Within r²SCAN+rVV10, the rubidium lithium scandium sulfide RbLiSc₂S₄ (space group #166) is found to have an atomic volume of 21 Å3/atom. the Sr-Ga compound Sr₂Ga (space group #139) was studied in r2SCAN, where its mass density equals 3.60 g/cm³ and its cohesive energy equals 2.35 eV/atom. the strontium chloride SrCl₃ (space group #166) was studied in PBE, where its net magnetization equals 0.2 Bohr magnetons per atom. Within r²SCAN+rVV10, the potassium manganese chromium telluride K₂MnCr₂Te₅ (space group #156) is found to have a mass density of 4.93 g/cm³ and a cohesive energy of 3.27 eV/atom. Within PBEsol, Ti6Sb2N (space group P-3m1) is found to have a net magnetization of 0.0 Bohr magnetons per atom. Within r2SCAN, AgIn5Se8 (space group P-42m) is found to have a theoretical band gap E_g of 0.7 eV. Measurements on it find a band gap of 1.1 eV (polycrystal, UV-vis absorption edge). Within r²SCAN+U, BeMnF4 (space group Cmcm) is found to have a mass density of 3.62 g/cm³ and an energy relative to competing phases of 30 meV/atom. Within r2SCAN, the iron arsenide FeAs₄ (space group #12) is found to have a heat of formation of -0.1 eV/atom. CsSrF3 (space group Fd-3m) was studied in r2SCAN, where its mass density equals 3.89 g/cm³ and its cohesive energy equals 4.62 eV/atom. Within r2SCAN, Tl₇NiOF (space group #164) is found to have a largest atomic magnetic moment of 1.66 μB, a μ_0M_s of 0.10 T and a magnitude of the spin polarisation P at the Fermi energy of 3 %. Co2O2(SO4)·3H2O (space group P-1) was studied in r²SCAN+rVV10, where its mass density equals 3.25 g/cm³, its energy relative to competing phases equals 38 meV/atom and its cohesive energy equals 4.14 eV/atom. Within r2SCAN, AlP (aluminum monophosphide) (space group #220) is found to have a mass density of 2.43 g/cm³, an energy relative to competing phases of 248 meV/atom and a cohesive energy of 3.99 eV/atom. As measured, AlP (F-43m) has a cohesive energy of 4.26 eV per atom (bulk 3D crystal). As measured, AlP (cubic, F-43m) has a density of 2.4 g/cm³ (300 K). Within r²SCAN+rVV10, WO3 (space group I23) is found to have a mass density of 7.43 g/cm³, an energy relative to competing phases of -65 meV/atom and a cohesive energy of 6.57 eV/atom. As measured, WO3 (P21/c) has a density of 7.16 g/cm³ and a cohesive energy of 2439.8 kJ/mol (standard enthalpy of atomisation at 298 K). Within r2SCAN, the rubidium palladium fluoride Rb₂Pd₃F₁₂ (space group #81) is found to have a net magnetization of 0.0 Bohr magnetons per atom. NaSr5Si2Bi (space group Imm2) was studied in HSE06, where its theoretical band gap E_g equals 1.0 eV. Within the learned potential PET-MAD, at its own relaxed structure and not DFT's, ThP₂O₆F₂ (space group #14) is found to have a volume V after geometry optimisation with a machine-learned force field of 14.30 Å3/atom, a MLIP formation energy (MLIP-relaxed structures) of -3.071 eV/atom and a ΔE_MLIP vs. competing phases (all phases MLIP-relaxed) of 36 meV/atom. FeAl₂O₄ (ferrous aluminate) (space group #141) was studied in r²SCAN+U, where its transport spin polarization for the optimal current direction equals 0.0 %, its max. AM spin splitting equals 0.00 eV and its mean altermagnetic band splitting equals 0.000 eV. Within HSE06, CuI (space group Cm) is found to have a theoretical smallest direct gap of 0.53 eV. Measurements on CuI (F-43m) find a band gap of 2.95 eV. Within r2SCAN, Nb2Ni2In (space group P42/mnm) (no spin) is found to have a heat of formation of -0.3 eV/atom. Within r2SCAN, the Y-Au-Tl compound YAuTl (space group #189) is found to have an atomic volume of 23 Å3/atom. Within r2SCAN, LiAuF₄ (lithium tetrafluoroaurate) (space group #12) is found to have a mass density of 6.05 g/cm³ and a cohesive energy of 3.30 eV/atom. Within PBE, Mn4B3 (space group C2/c) is found to have an atomic volume of 9 Å3/atom. Y2FeC4 (space group Ibam) was studied in r2SCAN (remark: the magnetic order is undecided), where its largest atomic magnetic moment equals 0.52 μB, its μ_0M_s equals 0.00 T, its magnitude of the spin polarisation P at the Fermi energy equals 0.0 % and its E(lowest non-FM order) − E(FM) equals -1 meV per magnetic atom. Within r²SCAN+rVV10, the cesium technetium telluride CsTc₃Te₃ (space group #176) (remark: the magnetic order is undecided) is found to have a largest atomic magnetic moment of 0.82 μB, a μ_0M_s of 0.00 T, a magnitude of the spin polarisation P at the Fermi energy of 0.0 % and an E(lowest non-FM order) − E(FM) of -2 meV per magnetic atom.